crystal  symmetry  system  experiment  method  remark  result
AlW$_3$Mo$_4$  P2, monoclinic  strained +1.2% in shear between [010] and [100]  -  EAM (force field)  -  energy relative to the unstrained cell 0.732 meV/atom; shear stress 1.218 GPa
In$_4$GaP$_5$  I$\bar{4}$m2, tetragonal  -  -  DFT-PBE  -  bulk modulus 62 GPa
RuFe$_3$Si$_4$  R3, rhombohedral  (0001) plane strained biaxially by +1%, remaining dimensions unchanged  -  PET-OMat-S (machine-learned potential)  without LO-TO splitting  highest zone-center phonon frequency 450 cm⁻¹
orthorhombic AlO6Sb2Ti  Pmm2  -  -  HSEsol  -  net magnetic moment 0.09 μB per atom
MgS  P3m1  -1% biaxial strain in the (0001) plane  -  DFT-r2SCAN  -  calculated band gap 4.17 eV
Mg$_3$Cd$_3$S$_5$Se  P3m1, trigonal  -  -  DFT-PBE  -  lattice constant a 4.158 Å; lattice constant c 20.19 Å; density 3.567 g/cm³; mean distance to the nearest neighbour 2.517 Å; shortest distance from Mg to its first shell of neighbours 2.461 Å; longest distance from Mg to its first shell of neighbours 2.598 Å
Al3InN4  I4/mmm  -  -  PET-OMAD-S (machine-learned potential)  -  formation energy -0.82 eV per atom
1T-SnSe2  P-3m1  -  a = 3.81, c = 6.14 Å (single crystal), density = 6.01 g/cm³ (trigonal)  PBE+D3(BJ)  -  lattice constant a 3.842 Å; lattice constant c 6.008 Å; density 5.983 g/cm³; mean distance to the nearest neighbour 2.731 Å; shortest distance from Se to its first shell of neighbours 2.731 Å; longest distance from Se to its first shell of neighbours 2.731 Å
LiSbO2  P4mm  +0.8% uniaxial strain along [110]  -  rev-vdW-DF2  -  calculated smallest direct gap 1.729 eV
Ge$_2$V$_2$Te$_5$  P$\bar{3}$m1, trigonal  -  -  rev-vdW-DF2  -  volume 25.7 Å³ per atom
Ni$_2$P$_2$S$_3$Se$_3$  R3, rhombohedral  -  -  optB88-vdW  -  net magnetic moment 0.00 μB per atom
Au2TiCO  Amm2  -  -  DFT-PBEsol  -  volume 15.0 Å³ per atom
Zn$_2$InGa$_3$O$_8$  R$\bar{3}$m, rhombohedral  -  -  DFT (LDA)  -  mean electron effective mass 0.23 electron masses
PbCaZrTiO$_6$  F$\bar{4}$3m, cubic  -  -  DFT-PBE  -  volume 13.2 Å³ per atom
W$_3$ZrO$_8$  P2/m, monoclinic  -  -  PET-OMAD-S (machine-learned potential)  -  shear modulus (Hill average) 107.0 GPa; Young's modulus (Hill average) 282.0 GPa
Co$_4$Ni$_3$Cu  Pmmm, orthorhombic  P = 4 GPa  -  DFT (LDA)  -  density of states within about 0.2 eV of the Fermi level 1.242 states/eV per atom; spin polarisation near the Fermi level -68.99 %; largest spin moment on one atom 1.530 μB
tantalum diarsenide (TaAs$_2$)  I4/mmm, tetragonal  -  -  DFT-PBE  -  lowest optical phonon at the zone centre (negative if imaginary) 155.5 cm⁻¹
Ga$_2$Al$_4$AsPSb$_4$  P3m1, trigonal  -0.8% isotropic strain within the (0001) plane  -  PBEsol+D3(BJ)  doubtful: the gap is so narrow that the bands may be crossed or inverted  calculated smallest direct gap 0.039 eV
MnP-type palladium monogermanide  -  -  -  DFT-PBE  -  density of states within about 0.2 eV of the Fermi level 0.278 states/eV per atom
Ga2NAs  P3m1  +2.4% biaxial strain in the (0001) plane, other dimensions held  -  DFT-HSE06  -  calculated band gap 0.00 eV
W$_2$Re$_2$SSe$_7$  P3m1, trigonal  -  -  DFT (LDA)  -  density of states within about 0.4 eV of the Fermi level 0.548 states/eV per atom
PbSi$_2$N$_4$  Cc, monoclinic  -  -  GFN1-xTB (tight binding)  -  lowest optical phonon at the zone centre (negative if imaginary) 79.64 cm⁻¹
LiCaCu$_4$  Cmmm, orthorhombic  +1.5% isotropic strain within the (100) plane  -  DFT-PBEsol  -  density of states within about 0.2 eV of the Fermi level 0.396 states/eV per atom
hexagonal chromium disilicide  -  uniaxial strain ∥ [0001]: +2%  unstrained CrSi2 (P6422): volume = 12.02 Å³/atom (diffraction)  DFT-PBEsol  -  volume 11.7 Å³ per atom
Mg6CdZnO8  P2/m  +1.5% biaxial strain in the (010) plane  -  DFT-r2SCAN  -  energy relative to the unstrained cell 4.656 meV/atom; mean in-plane stress, positive in tension 5.231 GPa
Zn$_2$SSe  P3m1, trigonal  -  -  DFT-PBE  -  hole mass (harmonic mean over directions) 0.321 m_e
Ti3AlC2  P63/mmc  +3% uniaxial strain along [0001]  -  WC  -  volume 12.8 Å³ per atom
lithium indium ditelluride (LiInTe$_2$)  P3m1, trigonal  -  -  MACE-MPA-0 (machine-learned potential)  without LO-TO splitting  highest zone-center phonon frequency 374 cm⁻¹
wurtzite zinc(II) selenide  -  -  band gap = 2.83 eV (wurtzite, 300 K, direct)  TASK  -  calculated smallest direct gap 2.985 eV
TaMnB$_2$  Amm2, orthorhombic  +0.75% isotropic strain within the (010) plane  -  DFT-PBEsol  -  longest distance from B to its first shell of neighbours 1.806 Å; strain normal to the (010) plane -0.564 %
Mo$_4$Nb$_2$N$_3$  C2/m, monoclinic  -  -  MACE-MPA-0 (machine-learned potential)  -  lowest optical phonon at the zone centre (negative if imaginary) 82.07 cm⁻¹
Cu$_3$Al  P4/mmm, tetragonal  uniaxial strain ∥ [001]: -4.5%  -  DFT-PBEsol  doubtful  energy relative to the unstrained cell 1.507 meV/atom